[r2SCAN] CsInCl3 (No. 87): volume = 32.4 Å³/atom
[PBE] ferberite (iron tungstate): volume = 11.2 Å³/atom; vs experiment: volume = 11.13 Å³/atom (diffraction)
[rev-vdW-DF2] CrB-type ZrNi: volume = 16.5 Å³/atom; vs experiment: volume = 16.65 Å³/atom (diffraction)
[rVV10] GdPt (Pnma): volume = 23.4 Å³/atom; vs experiment: volume = 22.25 Å³/atom (diffraction)
[PBE+U] filled skutterudite PrFe4P12: volume = 14.3 Å³/atom; vs experiment: volume = 14.03 Å³/atom (diffraction)
[vdW-DF3-opt2] chalcopyrite silver indium telluride: volume = 33.9 Å³/atom; vs experiment: volume = 33.02 Å³/atom (diffraction)
[r2SCAN+D4] MnP-type nickel monosilicide (No. 62): volume = 11.8 Å³/atom; vs experiment: volume = 12.10 Å³/atom (diffraction)
[r2SCANh] rhombohedral silver tantalate (No. 161): volume = 12.1 Å³/atom; vs experiment: volume = 12.10 Å³/atom (diffraction)
[OFR2] CsCl-type HfRu: volume = 16.6 Å³/atom; vs experiment: volume = 16.77 Å³/atom (diffraction)
[optB88-vdW] zircon-type ZrSiO4: volume = 11.1 Å³/atom; vs experiment: volume = 10.95 Å³/atom (diffraction)
[r2SCAN0] SiI4 (silicon tetraiodide) (No. 205): volume = 46.5 Å³/atom; vs experiment: volume = 42.98 Å³/atom (diffraction)
[BEEF-vdW] rhombohedral Sb (R-3m): volume = 34.2 Å³/atom; vs experiment: volume = 30.21 Å³/atom (299 K, diffraction)